Simulation summary

crystal, symmetry, case, method, remark, result, observed
intermetallic FeCo3Ni2, Pmm2, -, GGA-PBE, -, largest local moment 2.67 Bohr magnetons; μ0M 1.55 T; unsigned degree of spin polarisation at EF 69 %; FM stabilisation energy against the most favourable competing order 63 meV per magnetic atom, -
CuTi2TaS6 (copper titanium tantalum sulfide), R-3, (0001) facet, r²SCAN+rVV10, -, surface formation energy 0.52 J/m2, -
indium antimonate, I41md, -, r²SCAN, -, theoretical minimum direct energy gap 1.15 eV, -
"AlSb grown in a hydrogen ambient (10^−1 bar, 700 °C, anion share 0) with Ge at a doping level of 10^19.45 cm⁻³ and given a post-growth anneal at 450 °C", -, -, VASP (PBEsol), -, log₁₀ of the hole density in cm⁻³ 19.45; log10 of the compensating charge density in cm⁻³ 16.42; log₁₀ of the solubility C_sol in cm⁻³ 20.12; solute supersaturation Δμ -0.278 eV, -
TeOBr2, P21/m, -, r²SCAN+D4, -, total magnetic moment per atom 0.00 Bohr magnetons per atom, -
Ba2CuO2I, I4/mmm, -, r²SCAN+rVV10, -, formation energy from the elements -2.13 eV atom⁻¹, -
intermetallic ScZrAl6, Fm-3m, -, r²SCAN, -, formation energy from the elements -0.50 eV atom⁻¹, -
"GaAs, doped with 10^19.3 cm⁻³ Zn, grown at 480 °C with anion share 0.7", -, -, our DFT code (r²SCAN), an upper limit, log10 of the compensating charge density in cm⁻³ 12, -
strontium in Ga17In19N36 of thickness 20 nm, -, -, VASP (HSE06 on PBE+U geometries), -, trap energy ET − EV 0.8015 eV; Eb (electron capture) 0.0414 eV; log10 of the trap-assisted (SRH) recombination lifetime -9.50 s; internal quantum efficiency at 1000 A/cm² 0.173 %, -
Rh5Ga4Ge (rhodium gallium germanide), R-3m, -, r²SCAN, -, volume per atom 13.7 Å^3/atom, -
β-gallium(II) sulfide, -, -, HSE, -, theoretical minimum direct energy gap 2.76 eV, "smallest direct gap 2.79 eV (powder, diffuse reflectance)"
"Al2O3: α-Al2O3 with 1 N added and 3 O removed, in charge state +1, structure efb243", -, -, our DFT code (PBEsol), -, total energy change from the initial state -0.14 eV, -
potassium hexachloroplumbate, Fm-3m, -, r²SCAN+rVV10, -, calculated density 3.29 g/cm³; ΔE vs. competing phases 15 meV atom⁻¹; cohesive energy 3.01 eV atom⁻¹, -
Pb3O2I2(20-3), C2/m, -, r²SCAN+rVV10, -, surface formation energy 0.28 J/m2, -
intermetallic BaRh2, Fd-3m, -, GGA-PBE, -, volume per atom 20.6 Å^3/atom, -
intermetallic PaOs(110), Pm-3m, -, GGA-PBE, -, surface formation energy 1.06 J/m2, -